Simulation summary

We ran MACE-MPA-0 (machine-learned potential) on Ni4Au2Sn7 in C2/m, #12 and found that its mean atomic volume is 20.0 Å^3/atom.

We ran MACE-MPA-0 (machine-learned potential) on V3Ru2 in P4/mmm, #123 and found that its mean atomic volume is 13.6 Å^3/atom.

When an In_Cd center (site 2 of 4) in Cd4S3Te in Pm, #6 (substitution level 1/16) is calculated with SOGGA11 (remark: doubtful: it includes the strain energy of another functional's geometry), the substitution energy E_sub is 1.06 eV.

When a neutral Vac_S center (site 1 of 2) in Cd6S4SeTe in R3, #146 (24-atom simulation cell, with respect to the elemental phases) is calculated with r2SCAN, the formation energy is 2.97 eV.

We ran HSE06 on Fe2Co3Ni4 in C2/m, #12 and found that its near-Fermi-level density of states (DOS, window half-width ≈ 0.4 eV) is 0.292 states/eV per atom, its spin polarization near the Fermi level is -34.40 % and its max. atomic spin moment ms is 3.273 μB.

When a Cl_O center in ZnAlNO in Pmc21, #26 (substitution level 1/8) is calculated with r2SCAN (remark: doubtful), the substitution energy E_sub is 5.40 eV.

We ran r2SCAN on a Hf_Ti center (14-fold site) in Ti5Si4 in P41212, #92 (substitution level 1/20) and found that its near-Fermi-level density of states (DOS, window half-width ≈ 0.4 eV) is 0.593 states/eV per atom.

When a neutral Se vacancy (next to 3 Cr and 1 Zn) in Zn2Cr3GaSe8 in R-3m (28-atom cell) is calculated with r2SCAN (remark: not the ground state; doubtful: the moment doesn't fit the electron count, so bands are partly filled on this k-mesh), the calculated gap between the highest occupied and lowest unoccupied levels is 0.000 eV.

When a neutral P_Co center in BaCo2P2O8 in R-3, #148 (simulation box of 52 atoms) is calculated with r2SCAN, the total spin magnetic moment of the cell is 20 μB and the max. atomic spin moment ms is 2.578 μB.

We ran r2SCAN+SOC on the Ba2PtCu(11-20) surface in R3m, #160 (8.9 Å thick film) and found that its near-Fermi-level density of states (DOS, window half-width ≈ 0.2 eV) is 0.768 states/eV per atom.

When an In_Al center in La3Al2O7 in I4/mmm, #139 (substitution level 1/8) is calculated with r2SCAN, the substitution energy E_sub is 5.24 eV.

When a Pb_Bi center (8-fold site) in Bi3O4Br in P4/mmm, #123 (substitution level 1/12) is calculated with GW (G0W0@HSE06), the calculated gap between the highest occupied and lowest unoccupied levels is 1.427 eV.

We ran r2SCAN+D3(BJ)-ATM+SOC on Zr4In2N in I41/amd, #141 (remark: doubtful: it includes the strain energy of another functional's geometry) and found that its formation energy from the elements is -0.86 eV atom⁻¹.

When the (010) surface of RbTlCdSe2 in C2/m (4.4 Å film) is calculated with PBEsol, the E_vac − E_VBM is 3.98 eV.

We ran r2SCAN+rVV10 on CuBiO2 in Immm and found that its calculated largest eigenvalue gap in the neighborhood of the Fermi level is 0.794 eV and its calculated gap between the highest occupied and lowest unoccupied levels is 0.794 eV.

When the IrB3(11-20) surface in P-6m2, #187 (7.3 Å thick film) is calculated with PET-OMAD-S (machine-learned potential), the surface formation energy is 2.27 J/m².

We ran r2SCAN on La2PdSi3 in Fmmm, #69 and found that its near-Fermi-level density of states (DOS, window half-width ≈ 0.4 eV) is 0.435 states/eV per atom.

We ran r2SCAN+D3(BJ) on a neutral Vac_Se center (site 2 of 7) in In8Se7S in P3m1, #156 (simulation box of 48 atoms) and found that its mean radial shift ⟨Δr⟩ of the defect's first neighbours (negative if inward) is -0.384 Å and its largest host-atom relaxation distance is 0.385 Å.

We ran HISS on the HfTiMo2N4(010) surface in C2/m, #12 (5.8 Å thick film) and found that its near-Fermi-level density of states (DOS, window half-width ≈ 0.2 eV) is 0.232 states/eV per atom.

We ran LAK on post-perovskite magnesium metagermanate and found that its calculated largest eigenvalue gap in the neighborhood of the Fermi level is 4.088 eV and its calculated gap between the highest occupied and lowest unoccupied levels is 4.088 eV. Experimentally, MgGeO3 (Pbca) has an optical gap of 5.68 eV (polycrystal, 295 K, diffuse reflectance).

We ran LDA on CdZn3S3Se in Cm, #8 (remark: doubtful: it includes the strain energy of another functional's geometry) and found that its formation energy from the elements is -0.76 eV atom⁻¹.

We ran HISS on the Hf2Au3Cu(110) surface in P4mm, #99 (9.8 Å thick film) and found that its calculated band gap is 0.00 eV.

When the (10-10) surface of CoMoP2 in P63/mmc (14.2 Å film) is calculated with HSE12 (remark: doubtful: it includes the strain energy of another functional's geometry), the surface formation energy is 2.34 J/m².

When a Fe_Ir center (next to 12 Ir) in Ir3Co in P-6m2, #187 (substitution level 1/27) is calculated with r2SCAN, the lattice parameter a is 2.698 Å, the cell parameter along the c axis is 8.568 Å, the ⟨dNN⟩ (dopant site, 12-fold coordination) is 2.696 Å and the relative variation of the volume per atom is -0.378 %.

We ran r2SCAN on the NiAuAgIn2(11-20) surface in P3m1, #156 (4.4 Å thick film) and found that its work function Φ is 4.38 eV.

When BaZn3Ga in I4mm, #107 is calculated with LDA, the near-Fermi-level density of states (DOS, window half-width ≈ 0.4 eV) is 0.551 states/eV per atom.

We ran SevenNet-l3i5 (machine-learned potential) on a neutral Vac_Sn center (site 2 of 3) in Sn3GeO5 in P21, #4 (36-atom simulation cell, with respect to the elemental phases) and found that its formation energy is 1.67 eV.

We ran PBEsol on a neutral Vac_Cs center (next to 4 F and 2 H) in Cs5HF4 in I4/m, #87 (30-atom simulation cell, with respect to the elemental phases) and found that its formation energy is 2.87 eV.

When a neutral Sr_Cs center (14-fold site) in Cs2Sr2AsSb in P4mm, #99 (simulation box of 24 atoms) is calculated with HSE06, the max. atomic spin moment ms is 0.039 μB.

We ran HSE06 on a Lu_Ca center in scheelite-type calcium molybdenum oxide (12.5% Lu doping) and found that its total spin magnetic moment of the cell is 1 μB.

We ran HSE06 on the NbPd2(010) surface in Immm, #71 (5.9 Å thick film) and found that its work function Φ is 4.10 eV.

We ran PBEsol on UPd2S4 in C2/c, #15 (remark: doubtful: the moment doesn't fit the electron count, so bands are partly filled on this k-mesh) and found that its max. atomic spin moment ms is 1.847 μB.